With MACE-MPA-0 (machine-learned potential), we obtain for Al₅N₃As₂ (Cm) (remark: without LO-TO splitting) a highest Γ-point phonon frequency of 634 1/cm.
Calculations on SrCaS₂O₈ (R3̄) with SevenNet-l3i5 (machine-learned potential) (remark: without LO-TO splitting) yield a highest Γ-point phonon frequency of 1104 1/cm.
Calculations on TaPd₇ (C2/m) with GFN1-xTB (tight binding) (remark: without LO-TO splitting) yield a highest Γ-point phonon frequency of 201 1/cm.
Calculations on Pd₄Ag₅ (Immm) with DFT (r2SCAN) (remark: without LO-TO splitting) yield a highest Γ-point phonon frequency of 177 1/cm.
With PET-MAD-S 1.6 (machine-learned potential), we obtain for W₄Ge₃Si₅ (Cm) (remark: without LO-TO splitting) a highest Γ-point phonon frequency of 405 1/cm.
Calculations on ZnPd₂In (P6₃/mmc) with DFT (PBEsol) (remark: without LO-TO splitting) yield a highest Γ-point phonon frequency of 204 1/cm.
Calculations on Ge₂Si₃C₂ (R3m) with PET-OMat-S (machine-learned potential) (remark: without LO-TO splitting) yield a highest Γ-point phonon frequency of 748 1/cm.
With PET-OMat-S (machine-learned potential), we obtain for Fe₃Cu₃C₂ (R32) (remark: without LO-TO splitting) a highest Γ-point phonon frequency of 638 1/cm.
With hybrid DFT (HSE06), we obtain for Zr₃GeP (Cmcm) (remark: without LO-TO splitting) a highest Γ-point phonon frequency of 480 1/cm.
With DFT (PBEsol), we obtain for SrLaPt₂P₂ (P3̄m1) (remark: without LO-TO splitting) a highest Γ-point phonon frequency of 313 1/cm.
Calculations on Sr₅Pd (P4/mmm) with DFT (PBEsol) (remark: without LO-TO splitting) yield a highest Γ-point phonon frequency of 135 1/cm.
With DFT (PBEsol), we obtain for a two-dimensional crystal of B₂NSb (under an in-plane biaxial strain of +2.25%) (remark: without LO-TO splitting) a highest Γ-point phonon frequency of 1085 1/cm.
Calculations on Cs₂YScTe₄ (P3̄m1) with DFT (PBEsol) (remark: without LO-TO splitting) yield a highest Γ-point phonon frequency of 224 1/cm.
Calculations on TiAu (Pm3̄m) (lattice fixed to that of WAu) with SevenNet-l3i5 (machine-learned potential) (remark: without LO-TO splitting) yield a highest Γ-point phonon frequency of 141 1/cm.
Calculations on PtIn₃ (I4/mmm) with PET-OMat-S (machine-learned potential) (remark: without LO-TO splitting) yield a highest Γ-point phonon frequency of 141 1/cm.
With SevenNet-0 (machine-learned potential), we obtain for ZrNbF₆ (Fm3̄m) (remark: without LO-TO splitting) a highest Γ-point phonon frequency of 486 1/cm.
Calculations on La₆UO₁₂ (R3̄) with DFT (PBEsol) (remark: without LO-TO splitting) yield a highest Γ-point phonon frequency of 683 1/cm.
Calculations on Al₃MoRu₂ (P4/mmm) with SevenNet-0 (machine-learned potential) (remark: without LO-TO splitting) yield a highest Γ-point phonon frequency of 334 1/cm.
Calculations on Ba₃ZnSe₄ (R3̄c) with DFT (PBEsol) (remark: without LO-TO splitting) yield a highest Γ-point phonon frequency of 254 1/cm.
Calculations on In₂PbC (P6₃/mmc) with HISS (remark: without LO-TO splitting) yield a highest Γ-point phonon frequency of 377 1/cm.
Calculations on ZnGeN2 (R3m) with PET-MAD-S 1.6 (machine-learned potential) (remark: without LO-TO splitting) yield a highest Γ-point phonon frequency of 800 1/cm. Measurements on ZnGeN2 (Pna21) find a highest zone-centre phonon of 785.9 cm⁻¹ (single crystal, polarized micro-Raman).
Calculations on C2N2Se (Cmce) (at 6 GPa) with rVV10 (remark: without LO-TO splitting) yield a highest Γ-point phonon frequency of 2213 1/cm.
With DFT (PBEsol), we obtain for HfPd2In (P4/mmm) (-0.75% uniaxial strain along [100]) (remark: without LO-TO splitting) a highest Γ-point phonon frequency of 164 1/cm.
With MACE-MPA-0 (machine-learned potential), we obtain for Hf₂Zr₂TiS₁₀ (R3m) (remark: without LO-TO splitting) a highest Γ-point phonon frequency of 335 1/cm.